Simulation summary

orthorhombic potassium triniobate (KNb$_{3}$O$_{8}$) (Cmcm, #63) / DFT (PBE) (remark: without LO-TO splitting) / highest zone-center phonon 959 cm⁻¹
Tl4CdI6 (P4/mnc) / RPBE (remark: it relaxed far from the starting structure) / formation energy -0.69 eV per atom
chalcopyrite copper gallium diselenide / OFR2 / longitudinal speed of sound 4.49 km/s / transverse speed of sound 2.35 km/s / Debye temperature 279 K; vs measured: Debye temperature 280 K (chalcopyrite)
alpha-copper indium diselenide / DFT (PBE) / volume 25.4 Å³ per atom; vs measured: volume 24.24 Å³/atom (diffraction)
alpha-chromium(III) oxide / BLYP / highest phonon at Γ with LO-TO splitting 624 cm⁻¹
HfRh (Pm-3m) / HSE06+D3 / spin moment of Rh 0.29 μB
wurtz-stannite Cu$_{2}$CdSiS$_{4}$ / DFT (PBEsol) / volume 18.6 Å³ per atom; vs measured: volume 19.24 Å³/atom (diffraction)
NaCl-type calcium selenide, after r2SCAN+rVV10 structural relaxation / CAM-B3LYP / theoretical least direct gap 6.94 eV; vs measured: smallest direct gap 4.9 eV (NaCl type, single crystal, 2 K, direct gap at X point)
A15 V$_{3}$Ir / r2SCAN0 / Debye temperature 546 K; vs measured: Debye temperature 445 K (calorimetric, specific heat)
tetragonal Na3SbS4 (P-421c) / r2SCAN+D4 / theoretical band gap 2.41 eV
defect chalcopyrite cadmium thiogallate (I$\bar{4}$, #82) / r2SCAN-L / formation energy -0.81 eV per atom
AlOCl (Pmmn) / DFT (PBEsol) / lattice constant a 3.138 Å / lattice constant b 3.640 Å / lattice constant c 8.369 Å; vs measured: a = 3.61, b = 3.62, c = 7.67 Å (diffraction, on the paper's own axes)
D022 niobium trialuminide / BEEF-vdW / volume 16.0 Å³ per atom
rock salt lithium hydride / PBE0 / bulk modulus 37 GPa; vs measured: bulk modulus 32.4 GPa
monoclinic NaCeP$_{2}$Se$_{6}$ (P2$_{1}$/c, #14) / PBE0 / lattice constant a 12.636 Å / lattice constant b 7.790 Å / lattice constant c 11.775 Å / cell angle β 113.99 degrees
YCu2 (Imma) / DFT-LDA / formation energy -0.26 eV per atom